compound & symmetry & system & method & volume per atom [Å³/atom] & expt. \\
\hline
orthorhombic KLaHf$_2$O$_6$ & Amm2 & under 7.5 GPa & PET-OMat-S (machine-learned potential) & 13.4 & - \\
tetragonal MgCdTe$_2$ & P-4m2 & - & DFT-r2SCAN & 34.5 & - \\
rhombohedral SbS$_2$H & R3m & - & r²SCAN+D3(BJ) & 15.8 & - \\
rhombohedral In$_3$GaBN$_5$ & R3m & - & DFT-r2SCAN & 12.9 & - \\
triclinic MnPd$_4$ & P-1 & uniaxial strain ε = +1% along [010] & DFT-PBEsol & 14.4 & - \\
tetragonal RhIn$_2$ & I4/mcm & - & DFT-PBEsol & 19.5 & - \\
orthorhombic Ti$_4$Ga$_3$Al & Pmm2 & - & MS-B86bl & 16.2 & - \\
Sr2ZnPBi & Cmc21 & at 2 GPa & DFT-r2SCAN & 27.9 & - \\
V2Fe3Sn3 & Pmmm & - & DFT-PBEsol & 15.1 & - \\
hexagonal La$_2$PdAs$_2$ & P6$_3$/mmc & under 1.5 GPa & PET-OMat-S (machine-learned potential) & 25.0 & - \\
orthorhombic BaSr$_3$O$_3$ & Imm2 & -0.5% (001) biaxial strain & DFT-HSE06 & 27.6 & - \\
CoTa2O6 & P42/mnm & - & MACE-MPA-0 (machine-learned potential) & 11.8 & volume 11.43 Å³/atom (diffraction) \\
tetragonal HfMn$_2$Ni$_9$ & P4/mmm & uniaxial strain ε = +0.75% along [100] & PET-OMat-S (machine-learned potential) & 11.8 & - \\
CdHgZn2Te4 & Cm & +1% biaxial strain in the (001) plane & Stillinger-Weber (force field) & 31.3 & - \\
orthorhombic Ni$_3$AgCu$_2$Al$_2$ & Pmmm & - & MACE-MPA-0 (machine-learned potential) & 12.6 & - \\
CaIrO3-type magnesium metagermanate & - & -1% (100) biaxial strain & DFT-PBEsol & 9.0 & unstrained MgGeO3 (C2/c): volume 10.88 Å³/atom (293 K, diffraction) \\
trigonal CoNi$_3$Cu$_2$ & P3m1 & - & DFT-PBEsol & 10.7 & - \\
hexagonal TlGaSSe & P6$_3$mc & uniaxial strain ε = +3.6% along [11-20] & HSE06+D3 & 26.6 & - \\
tetragonal Mg$_3$NiAu$_2$ & P4/mmm & - & DFT-PBEsol & 16.1 & - \\
trigonal Ta$_2$Cr$_3$C$_2$N$_3$ & P3m1 & -0.75% (0001) biaxial strain & DFT-r2SCAN & 9.3 & - \\
CoNi2Sb8 & P-1 & - & MACE-MPA-0 (machine-learned potential) & 22.9 & - \\
tetragonal MnCdNi$_2$ & I4/mmm & - & DFT (LDA) & 12.4 & - \\
tetragonal RbNa$_2$AgO$_2$ & I4/mmm & - & MACE-MPA-0 (machine-learned potential) & 19.0 & - \\
monoclinic SbAs$_3$Se$_6$ & P2$_1$/m & - & rev-vdW-DF2 & 25.3 & - \\